DFT results

r2SCAN+rVV10 predicts that Pb2HgSeTe2 (space group P1) has a hole effective mass mh* harmonically averaged over directions of 0.357 mₑ.

r2SCAN+rVV10 predicts that Ti3S2Se4 (space group P3m1) has an electronic DOS in a window of about ±0.2 eV centered on the Fermi energy of 0.207 states/eV per atom.

DFT-r2SCAN predicts that AgLaSi (space group I41md) (-1.2% biaxial strain in the (001) plane) has a perpendicular strain ε⊥ along the (001) normal of 0.858 %.

DFT-PBEsol predicts that Mn6Ta3ZrHf2 (space group Cmmm) (remark: doubtful: it relaxed to a cell whose proportions differ from the given one's by over 8%) has a mixing enthalpy with respect to P4/mmm HfTaMn2 and P4/mmm ZrTaMn2 of 0.294 meV/atom, a Poisson's ratio (Voigt–Reuss–Hill average) of 0.316, a longitudinal sound velocity vl (polycrystalline) of 5.098 km s⁻¹, a vt (polycrystal) of 2.643 km s⁻¹ and an elastic-constant Debye temperature TD of 361.0 K.

DFT-PBEsol gives Zn3PCl3 (space group Pm) a computed smallest direct gap of 1.587 eV.

DFT-PBEsol gives BiAgCaSr (space group F-43m) a mean atomic volume of 29 A^3/atom.

DFT (LDA) gives PbSnRh10 (space group C2/m) (+2% uniaxial strain along [100]) a mean atomic volume of 14 A^3/atom.

DFT-PBEsol gives Cu3SbTe4 (space group I-42m) an electronic DOS in a window of about ±0.2 eV centered on the Fermi energy of 0.376 states/eV per atom, a shear modulus (VRH average) of 18.40 GPa, an isotropic Young's modulus in the Voigt–Reuss–Hill (VRH) scheme of 49.89 GPa, an elastic modulus C11 of 75.07 GPa, an elastic modulus C12 of 50.09 GPa and an elastic modulus C13 of 48.69 GPa.

DFT-r2SCAN predicts that TlAsF4 (space group C2) has a static k value of 12.

PET-MAD-S 1.6 (machine-learned potential) gives InNaS2 (space group C2) a mean atomic volume of 23 A^3/atom. Experimentally, InNaS2 (R-3m) has a volume of 20.76 Å³/atom (diffraction).

rVV10 predicts that W3Ti2S4Se6 (space group P3m1) has a mean atomic volume of 21 A^3/atom.

DFT-HSE06 predicts that Zn2Au2LuMg (space group P-3m1) has a computed band gap of 0.0 eV.